Simulation summary

We ran HSE06 on Se (P3121) and found that its calculated energy band gap is 1.06 eV. When it is measured, the band gap is 1.8 eV (298 K).
We ran PBE on Mg2SSe (Cm) and found that its calculated energy band gap is 2.94 eV.
We ran PBE on InAlP₂ (P4̄m2, #115) and found that its calculated energy band gap is 1.63 eV. Measurements on In0.5Al0.5P (zincblende random alloy, F-43m) find a smallest direct gap of 2.6 eV (film, low-temperature optical absorption).
When CdI2-type magnesium bromide (P3̄m1, #164) is calculated with HSE06@PBE, the calculated energy band gap is 5.55 eV. Experimentally, it has a band gap of 8.2 eV.
When Cd2Zn2SeSTe2 (P3m1) is calculated with HSE06, the calculated energy band gap is 1.65 eV.
When CHf2O6 (C222) is calculated with HSE06@PBE, the calculated energy band gap is 6.07 eV.
We ran HSE06@PBE on SnSiO₄ (F4̄3m, #216) and found that its calculated energy band gap is 4.91 eV.
When PdAu4 (C2/m) (-3% biaxial strain in the (010) plane) is calculated with PBEsol, the calculated energy band gap is 0.00 eV.
When smithsonite (ZnCO3) (R-3c) (+3% biaxial strain in the (10-10) plane) is calculated with HSE06@PBE, the calculated energy band gap is 5.32 eV.
We ran PBEsol on In₂AlP₃ (P3m1, #156) and found that its calculated energy band gap is 1.16 eV.
We ran PBE0 on HgZnSiSe₂S₂ (P4̄, #81) (+1.5% biaxial strain in the (110) plane) and found that its calculated energy band gap is 2.65 eV.
We ran HSE06@PBE on SnGe₃Se₄ (Pm, #6) (+1.5% uniaxial strain along [010]) and found that its calculated energy band gap is 1.09 eV.